Computed values

formula, symmetry, system, experiment, theory, remark, result
rutile-type SiO₂, -, P = 8 GPa, -, DFT-PBEsol, -, relative volume change -2.577 %
ZnTe, -, -, "thermal conductivity 0.18 W/(cm K) (300 K, lattice part)", DFT-PBEsol, -, mean κ_lat (T = 300 K) 22.16 W m⁻¹ K⁻¹; direction-averaged lattice contribution to the thermal conductivity at 300 K with every element isotopically pure 23.42 W m⁻¹ K⁻¹
rock-salt SnSb, Fm-3m, -, "SnSb (rhombohedral, incommensurately modulated superlattice, R-3m): Debye temperature 208 K (calorimetric, specific heat)", DFT (r2SCAN), -, Θ_D (elastic) 227.2 K
CuAu-ordered GaAlAs₂, P-4m2, -, -, GFN1-xTB (tight binding), -, volume per atom 23 Å³/atom
ZrPtGe, F-43m, -, -, HSE06@PBE, -, computed direct band gap 2.395 eV
NbO, Pm-3m, P = 3 GPa, -, DFT-PBEsol, -, polycrystalline shear modulus in the Voigt-Reuss-Hill approximation 160.7 GPa; E_VRH 404.3 GPa; elastic stiffness coefficient c11 605.3 GPa; elastic stiffness coefficient c12 115.7 GPa; elastic stiffness coefficient c44 120.4 GPa; Poisson's ratio (Voigt–Reuss–Hill average) 0.258
MgZnO₂, P-4m2, -, -, DFT-PBEsol, -, a-axis lattice constant 3.248 Å; c 4.481 Å; density 4.274 g/cm3; mean nearest-neighbor separation 1.970 Å; d_min(Mg–first shell) 1.967 Å; first-shell Mg bond distance (max.) 1.967 Å
rutile SnO₂, P4₂/mnm, -, "shear modulus 98 GPa (polycrystal, 293 K), Young's modulus 262 GPa (single crystal, Voigt-Reuss-Hill average of ultrasonic elastic constants), C11 261.7 GPa (single crystal), C12 177.2 GPa (cassiterite (rutile structure), 298 K), C13 155.5 GPa (single crystal), C33 449.6 GPa (single crystal)", DFT-PBEsol, -, polycrystalline shear modulus in the Voigt-Reuss-Hill approximation 87.22 GPa; E_VRH 227.0 GPa; elastic stiffness coefficient c11 227.9 GPa; elastic stiffness coefficient c12 161.9 GPa; elastic stiffness coefficient c13 142.6 GPa; elastic stiffness coefficient c33 402.0 GPa
B2 RhAl, -, -, -, revPBE, -, volume per atom 14 Å³/atom
TlGaSe₂, I4/mcm, -, -, DFT-PBEsol, -, bulk modulus B 33 GPa
hexagonal NbSi₂, -, -, "shear modulus 153.2 GPa (single crystal, resonant ultrasound spectroscopy), Young's modulus 362.8 GPa, C11 380.2 GPa (single crystal, resonant ultrasound spectroscopy), C12 75.9 GPa (single crystal, resonant ultrasound spectroscopy), C13 88.3 GPa (single crystal, resonant ultrasound spectroscopy)", DFT-PBEsol, -, "near-Fermi-level density of states (DOS, window half-width ≈ 0.2 eV) 0.391 states/eV per atom; polycrystalline shear modulus in the Voigt-Reuss-Hill approximation 149.8 GPa; E_VRH 354.9 GPa; elastic stiffness coefficient c11 374.2 GPa; elastic stiffness coefficient c12 75.54 GPa; elastic stiffness coefficient c13 82.79 GPa"
NiAgRh₂, I4/mmm, -, -, DFT-PBE, doubtful: it includes the strain energy of another functional's geometry, ΔE_f 0.3 eV atom⁻¹
GaP, -, -, volume 20.24 Å³/atom (diffraction), DFT-PBE, -, volume per atom 21 Å³/atom
MAX-phase Ti₂AlN, -, biaxially strained by +1% in the (0001) plane, -, DFT (LDA), -, volume per atom 13 Å³/atom
delafossite AgInO₂, -, -, "smallest direct gap 3.0 eV (3-layer polytype, powder, diffuse reflectance)", DFT-PBE, doubtful: the gap is so narrow that the bands may be crossed or inverted, computed direct band gap 0.816 eV
CdCuSi, P6₃/mmc, -, -, DFT (r2SCAN), -, ρ_0λ along c 6.297 10⁻¹⁶ Ω m²
MoTi₂N₃, I4/mmm, -, -, DFT (r2SCAN), -, elastic stiffness coefficient c33 639.0 GPa; elastic stiffness coefficient c44 89.14 GPa; direction-averaged ω_p 6.984 eV; Drude ħω_p (ab-plane component) 7.823 eV; intraband plasma frequency ω_p (E ∥ c) 4.893 eV; directionally averaged resistivity–mean free path product 6.330 10⁻¹⁶ Ω m²
hexagonal Ag₂O, P-3m1, -, Ag2O (Pn-3m): volume 17.98 Å³/atom (diffraction), DFT (LDA), -, volume per atom 13 Å³/atom
cubic ZnS, -, P = 4.5 GPa, ZnS (F-43m) at ambient pressure: volume 19.84 Å³/atom (diffraction), PET-OMAD-S+D3(BJ) (machine-learned potential), -, volume per atom 18 Å³/atom
InAlN₂, P3m1, biaxially strained by -3.6% in the (10-10) plane, -, DFT-PBEsol, -, bulk modulus B 193 GPa
L12 ScIn₃, -, -, -, DFT-PBEsol, doubtful, Fermi velocity averaged over the Fermi surface 5.948 10⁵ m/s
LiAsCl6, R-3, -, -, DFT (r2SCAN), -, ΔE_f -0.9 eV atom⁻¹
rock-salt ScN, Fm-3m, -, "ScN (Fm-3m): highest zone-centre phonon 340.7 cm⁻¹ (film, spectroscopic ellipsometry)", DFT (r2SCAN), without LO-TO splitting, highest Γ-point phonon frequency 301 cm^-1
ScAlN₂, P-4m2, biaxially strained by -0.8% in the (001) plane, -, PET-MAD-S 1.6+D3(BJ) (machine-learned potential), -, wavenumber of the lowest-lying optical phonon at the Brillouin zone centre (negative if imaginary) 280.1 cm^-1